Calculated properties

With GGA-PBE, we obtain for Zr3Ti5Si8 (space group Pmm2) (at 6 GPa) a density of electronic states g(E) within roughly 0.4 eV on either side of the Fermi level of 0.569 states/eV per atom. With GGA-PBEsol, we obtain for MgCd2CoO4 (space group Cm, no. 8) (uniaxial ε_[001] = -4.5%, ε⊥ = 0) a density of electronic states g(E) within roughly 0.4 eV on either side of the Fermi level of 0.321 states/eV per atom, a maximum local spin moment of 2.163 μ_B and a uniaxial tensile stress (negative in compression) of -6.949 GPa. When FePd (P4/mmm) is measured, the ordered moment is 3.01 μB (for Fe, extrapolated from room temperature to 0 K, by neutron diffraction). Calculations on L10 FePd (ferromagnetic) with WC yield a density of electronic states g(E) within roughly 0.4 eV on either side of the Fermi level of 0.737 states/eV per atom, a spin polarization around the Fermi energy of -58.54 % and a maximum local spin moment of 2.889 μ_B. With GGA-PBEsol, we obtain for WCu5 (space group P6322) (+3.6% shear strain between [1-100] and [11-20]) a density of electronic states g(E) within roughly 0.4 eV on either side of the Fermi level of 0.657 states/eV per atom, an energy relative to the unstrained structure of 2.980 meV per atom and a shearing stress of 2.222 GPa. Calculations on Bi3Fe3S8 (space group R-3m) with GGA-PBE yield a density of electronic states g(E) within roughly 0.4 eV on either side of the Fermi level of 0.702 states/eV per atom, a spin polarization around the Fermi energy of -56.79 % and a maximum local spin moment of 3.536 μ_B. With PBE+D3(BJ), we obtain for ordered W0.5Mo0.5Te2 (space group P21/m, no. 11) (uniaxial ε_[010] = -3.6%, ε⊥ = 0) a density of electronic states g(E) within roughly 0.4 eV on either side of the Fermi level of 0.357 states/eV per atom, an energy relative to the unstrained structure of 13.99 meV per atom and a uniaxial tensile stress (negative in compression) of -4.854 GPa. Calculations on Mn2AuPd (space group Pmmm, no. 47) with LDA (VWN) yield a density of electronic states g(E) within roughly 0.4 eV on either side of the Fermi level of 0.532 states/eV per atom and a maximum local spin moment of 3.572 μ_B. With GGA-PBE, we obtain for WTi2VO8 (space group Pmmm) (-1.5% uniaxial strain along [100]) a density of electronic states g(E) within roughly 0.4 eV on either side of the Fermi level of 0.476 states/eV per atom, a spin polarization around the Fermi energy of 50.76 %, a maximum local spin moment of 1.242 μ_B, an energy relative to the unstrained structure of 2.290 meV per atom and a uniaxial tensile stress (negative in compression) of -4.275 GPa. With GGA-PBE, we obtain for PbSiGe2 (space group P3m1, no. 156) (biaxially strained by -1.6% in the (0001) plane) a density of electronic states g(E) within roughly 0.4 eV on either side of the Fermi level of 0.206 states/eV per atom, an energy relative to the unstrained structure of 4.336 meV per atom and an avg. in-plane stress (+ = tension) of -1.591 GPa. With GGA-PBEsol, we obtain for Li9Ge4 (space group P63/mmc) (+1.12% shear strain between [1-100] and [11-20]) a density of electronic states g(E) within roughly 0.4 eV on either side of the Fermi level of 0.203 states/eV per atom. Calculations on Cu3SSe2 (space group P3m1, no. 156) with GGA-PBE yield a density of electronic states g(E) within roughly 0.4 eV on either side of the Fermi level of 0.353 states/eV per atom. As measured, unstrained HfMn6Sn6 (P6/mmm) has an ordered moment of 2.18 μB (powder, for Mn, 2 K, neutron diffraction). With LAK, we obtain for HfMn6Sn6 (space group P6/mmm, no. 191) (biaxially strained by +1.5% in the (0001) plane) a density of electronic states g(E) within roughly 0.4 eV on either side of the Fermi level of 0.647 states/eV per atom, a spin polarization around the Fermi energy of -40.68 % and a maximum local spin moment of 3.540 μ_B.